Computed values

1. Zn2GeSeS3 in No. 8: HSE06 average volume per atom 22.5 Å³ per atom
2. ZrPd2Au in Fmmm: PBEsol average volume per atom 16.3 Å³ per atom
3. Mo3Nb2Ti in No. 65: HSE06 average volume per atom 16.1 Å³ per atom
4. ZnCo2Nb in No. 225, -1.2% biaxial strain parallel to (001): LDA (remark: doubtful) average volume per atom 12.2 Å³ per atom
5. ZnCu2SiS4 in No. 31, +0.75% biaxial strain parallel to (001): r2SCAN average volume per atom 18.1 Å³ per atom [experiment: unstrained ZnCu2SiS4 (Pmn21): volume = 18.26 Å³/atom (296 K, diffraction)]
6. HgMgO2 in No. 59: MACE-MPA-0 (machine-learned potential) average volume per atom 13.2 Å³ per atom
7. Cs4Cu4Te3Se in Cm: r2SCAN average volume per atom 41.1 Å³ per atom
8. MoWY2 in No. 99: PBEsol average volume per atom 22.2 Å³ per atom
9. MoYN3 in No. 63: HSE06 average volume per atom 13.4 Å³ per atom
10. Ga3V2Ti in No. 65, uniaxial strain ε = -2.4% along [010]: PET-OMAD-S (machine-learned potential) average volume per atom 14.0 Å³ per atom
11. ZnTeO4 in No. 13, +3.6% biaxial strain parallel to (010): MACE-MPA-0 (machine-learned potential) average volume per atom 12.2 Å³ per atom
12. Mg2Ir2Al in Immm: PBEsol average volume per atom 16.7 Å³ per atom
13. HgNa2SiS2Se2 in No. 42: r2SCAN average volume per atom 26.3 Å³ per atom
14. Sc3B4 in No. 71: r2SCAN average volume per atom 12.0 Å³ per atom
15. HgZnZr2Sc8 in No. 139: HSE12s average volume per atom 23.6 Å³ per atom
16. Ga2IrRuSr in No. 119: PBEsol average volume per atom 18.7 Å³ per atom